PBEsol predicts that HgSiBi2 (P3m1) has an atomic volume of 33.9 Å3/atom.
LDA predicts that trigonal PbSnP2 (P3m1) has a calculated bandgap energy of 0.33 eV.
PBEsol predicts that hexagonal MnTe (P6_3/mmc) (ε_biax = +1.5% in the (11-20) plane) (remark: doubtful) has an average DOS within approximately ±0.2 eV of the Fermi level of 0.304 states/eV per atom.
PBE predicts that rhombohedral Co2Ag3 (R-3m) has a density of 9.630 g/cm³, an average distance from each atom to its closest neighbor of 2.757 Å, an a-axis lattice constant of 2.757 Å, a c of 34.69 Å and a mean distance between the silver site and the 12 closest atoms of 2.798 Å.
Experimentally, LiNbO3 (R3c) has a volume of 10.62 Å³/atom (300 K, diffraction). LDA predicts that ferroelectric LiNbO3 (R3c) has an atomic volume of 10.2 Å3/atom.
PBE+D3(BJ) gives orthorhombic LiAu2 (Cmmm) a calculated bandgap energy of 0.00 eV.
WC predicts that rock-salt InAs (Fm-3m) (uniaxial strain ε = +0.8% along [110]) has an average DOS within approximately ±0.2 eV of the Fermi level of 0.565 states/eV per atom and an avg. Fermi velocity vF of 8.441 10⁵ m/s.
GFN1-xTB (tight binding) gives orthorhombic ordered W0.25Mo0.75S2 (Pmm2) (ε_biax = +1% in the (010) plane) (remark: doubtful: it relaxed to a cell whose proportions differ from the given one's by over 8%) a mh* (harmonic average over directions) of 0.898 mₑ, an elastic strain energy of 2.161 meV atom⁻¹ and a ⟨σ∥⟩ (tension positive) of 1.934 GPa.
PET-MAD-S 1.6 (machine-learned potential) gives Hf3ZrN2 (Amm2) a formation energy from the elements of -1.39 eV/atom.
Measurements on Bi2S3 (Pnma) find a bulk modulus of 36.6 GPa. PBE+D3(BJ) gives Bi2S3 (R-3m) a bulk modulus B of 38 GPa.
rev-vdW-DF2 predicts that trigonal Ge2InGaTe5 (P3m1) (ε_biax = -2% in the (0001) plane) has an ε⊥ (normal to the (0001) plane) of 2.112 %.
r2SCAN predicts that beta-Cr2N (P-31m) has an average DOS within approximately ±0.2 eV of the Fermi level of 0.977 states/eV per atom.
PBE+SOC gives MnP-type PdGe (Pnma) (remark: doubtful: the k-mesh, or the interpolation on it, may be too coarse) an average DOS within approximately ±0.2 eV of the Fermi level of 0.262 states/eV per atom.
PBEsol predicts that Pb2HfTiO6 (P4/mmm) has an atomic volume of 13.0 Å3/atom.
PET-MAD-S 1.6 (machine-learned potential) gives Si2GeP4 (P21/m) (remark: without LO-TO splitting) a maximum zone-center phonon frequency (no LO-TO splitting) of 531 cm^-1.
PBE predicts that monoclinic Fe5CoNi4 (C2/m) has a calculated bandgap energy of 0.00 eV.
PBEsol gives cubic Rb2PtI6 (Fm-3m) (ε_biax = +3% in the (001) plane) an elastic strain energy of 2.429 meV atom⁻¹ and a ⟨σ∥⟩ (tension positive) of 0.285 GPa.
PBEsol gives orthorhombic InAlPAs (Pmm2) (uniaxial strain ε = -2% along [100]) a mh* (harmonic average over directions) of 0.177 mₑ, an elastic strain energy of 2.974 meV atom⁻¹ and a stress along the uniaxial loading direction (positive for tension) of -1.981 GPa.
Experimentally, unstrained Ta2O5 (Pmmm) has a volume of 12.73 Å³/atom (diffraction). PET-OMAD-S (machine-learned potential) predicts that orthorhombic Ta2O5 (Pmmn) (uniaxial strain ε = +2.25% along [010]) has an atomic volume of 13.9 Å3/atom.
B3LYP predicts that orthorhombic Ba5P4 (Pnma) (uniaxial strain ∥ [001]: +1.6%, transverse dimensions constant) has a calculated lowest direct band-gap energy E_dir of 2.372 eV.
PBE predicts that PtCo2NiSi4 (Pm) (remark: doubtful: it includes the strain energy of another functional's geometry) has a formation energy from the elements of -0.55 eV/atom.
r²SCAN+rVV10 gives Sc2F3Cl3 (P-6m2) (remark: doubtful) a mh* (harmonic average over directions) of 2.059 mₑ.
MACE-MPA-0+D3(BJ) (machine-learned potential) predicts that tetragonal Cd3SeTe2 (I-4m2) (3 GPa) has an atomic volume of 30.9 Å3/atom.
r2SCAN predicts that rhombohedral B5P3As2 (R3m) ((0001) in-plane biaxial strain of +3%, no out-of-plane cell relaxation) has an average distance from each atom to its closest neighbor of 2.006 Å, a shortest P–neighbor distance in the first coordination shell of 1.958 Å and a maximum distance from P to its first-shell neighbors of 2.050 Å.